DFT results

| crystal | symmetry | system | functional | result | experiment |
|---|---|---|---|---|---|
| BaLa₂MnN₅ | I4/mcm, no. 140 | - | HSE06 | theoretical energy gap 0.1 eV | - |
| AlLa₂Te₆Y | Cmc2₁, no. 36 | temperature: 900, bands: hse06, carriers: holes, doping: 19 | AMSET without the carriers' screening of phonons (r²SCAN's bands fitted to HSE06's, with spin-orbit coupling) | hole mobility at 900 K (AMSET) 5 cm²/Vs; hole mobility μ_h at 900 K along the second-highest-mobility axis (AMSET) 4 cm²/Vs; relative contribution of polar optical phonons to hole scattering in the pure crystal at 900 K 95 %; polar optical phonon scattering rate of holes in the pure crystal at 900 K 286.0 per ps; hole mobility at p = 10¹⁹ cm⁻³ and 900 K (AMSET) 4 cm²/Vs; p-type conductivity at p = 10¹⁹ cm⁻³ and 900 K (AMSET) 7 S/cm | - |
| α-lead difluoride | Pnma, no. 62 | - | HSE06 with spin-orbit coupling | theoretical energy gap 5.1 eV | PbF2 (phase not stated): band gap = 5.8 eV (300 K) |
| lanthanum mononitride (LaN) | R3m, no. 160 | - | r²SCAN | mean atomic volume 19 Å^3/atom | LaN (Fm-3m): volume = 18.30 Å³/atom (diffraction) |
| Ca3MgGe2Te2O14 | C2/m | - | G0W0 with spin-orbit coupling | theoretical energy gap 4.7 eV | - |
| ScNbO4 | P21/c | - | HSE06 | theoretical direct gap E_g^dir 3.57 eV; theoretical density 4.73 g/cc; formation energy ΔE_cp relative to the most competing phases 37 meV atom⁻¹ | ScNbO4 (monoclinic wolframite-type, P2/c): band gap = 4.8 eV (powder, UV-vis diffuse reflectance) |
| CdIn₄P₄Se | R3m, no. 160 | - | r²SCAN+rVV10 | E_f -0.4 eV atom⁻¹ | - |
| rock-salt titanium mononitride | Fm3̄m, no. 225 | spin-orbit: if heavy | phonons alone in r²SCAN, at 300 K | phonon contribution to the electrical resistivity at room temperature 16.48 μΩ cm; r2SCAN electron mean free path at room temperature, including any spin-orbit correction 3.8 nm | resistivity = 22 μΩ cm (298 K) |
| GeSeS | P21/c | - | HSE06 | theoretical direct gap E_g^dir 2.67 eV | - |
| As₂O₈Te | P2₁/c, no. 14 | - | HSE06 | mean atomic volume 11 Å^3/atom | - |
| cubic Laves phase Fe₂Y | - | - | r²SCAN | total magnetic moment per atom 1.2 Bohr magnetons per atom | saturation moment per atom = 1 μB (10 K, saturation magnetisation) |
| Pd3CuZn2 | P4/mmm | - | r²SCAN | E_f -0.5 eV atom⁻¹ | - |
| AuO₃Ta | C2/m, no. 12 | - | r²SCAN | mean atomic volume 15 Å^3/atom | - |
| SiTeTi | I4/mmm, no. 139 | - | optB86b-vdW | mean atomic volume 20 Å^3/atom | - |
| F₆MgV₂ | C2/m, no. 12 | temperature: 300 | Boltzmann equation in the hybrid HSE06 | mean phonon Γ/ω (HSE06, 300 K) 1.4 %; κ_C/(κ_P + κ_C) at room temperature (phonon BTE, HSE06) 2.71 % | - |
| γ-trizinc bis(orthophosphate) | P2₁/c, no. 14 | temperature: 300 | Boltzmann equation in r²SCAN | orientation-averaged phonon thermal conductivity at room temperature from r²SCAN Boltzmann transport calculations 1.38 W/m-K; lattice contribution to the thermal conductivity along the least conducting axis at room temperature, calculated by solving the BTE with the r²SCAN functional 0.99 W/m-K; highest-to-lowest directional ratio of lattice thermal conductivity κ_l at room temperature obtained by solving the BTE with r2SCAN force constants 1.75; mean phonon Γ/ω (r2SCAN, 300 K) 5.2 %; relative coherence contribution to the lattice thermal conductivity at room temperature (r2SCAN) 32 % | - |
| BeMgO₈Ti₂V₂ | C222₁, no. 20 | - | r²SCANh | max. atomic moment 1.74 μB; μ_0M_s 0.00 T; energy of the lowest non-ferromagnetic order relative to the ferromagnetic state -137 meV per magnetic atom | - |
| AlTe | P63/mmc | temperature: 300, bands: hse06, carriers: electrons, doping: 19 | strained cells' levels (r²SCAN, without spin-orbit coupling) | CBM deformation potential E_def 3.1 eV | - |
| trimagnesium dinitride (Mg₃N₂) | Ia3̄, no. 206 | - | phonons at Γ and the response to a field (r²SCAN) | DC dielectric constant specified in the AMSET settings 9.7; effective energy of the polar optical phonons 80 meV | - |
| Cu4Si2SeS5 | Cm | - | r²SCAN | theoretical density 4.23 g/cc; formation energy ΔE_cp relative to the most competing phases 12 meV atom⁻¹; cohesive energy E_c 4.03 eV atom⁻¹ | - |
| Li3VO4 | I-42m | - | r²SCAN+U | theoretical direct gap E_g^dir 4.56 eV | Li3VO4 (Pmn21): optical gap = 3.87 eV (single crystal, UV-visible transmission edge) |
| Li2BaSiSe4 | I-42m | temperature: 300, bands: hse06, carriers: holes, doping: 19 | AMSET (r²SCAN's bands fitted to HSE06's, with spin-orbit coupling) | Seebeck coefficient calculated with AMSET at room temperature and a hole concentration of 10¹⁹ cm⁻³ 251 μV K⁻¹; (S²σ)_max for hole doping (AMSET, T = 300 K) 5.0 μW/(cm K²); doping-optimised p-type AMSET power factor along the most favourable axis at room temperature 5.6 μW/(cm K²); best-to-worst-axis S²σ ratio at room temperature from AMSET, at the hole concentration that maximises the best-axis S²σ 1.5; peak p-type ZT at room temperature with an assumed lattice thermal conductivity 0.13 | - |
| chalcopyrite-type zinc silicon diphosphide | - | - | DD-r²SCANH with spin-orbit coupling | theoretical energy gap 2.1 eV | band gap = 2.1 eV (chalcopyrite, earlier experiments on single crystals) |
| AsEr₃SSe | Imm2, no. 44 | - | r²SCAN+rVV10, from the optical spectrum | plasma frequency of the Drude term 5.45 eV | - |